{"compound": "TiFe", "space_group": "Pm-3m", "measured": "volume = 13.18 Å³/atom (diffraction)", "method": "PBE", "volume [Å³ per atom]": 13}
{"compound": "YSc2In2N5", "space_group": "Imm2", "system": "+1.6% biaxial strain in the (001) plane, other dimensions held", "method": "PBEsol", "remark": "without LO-TO splitting", "highest zone-center phonon [cm⁻¹]": 574}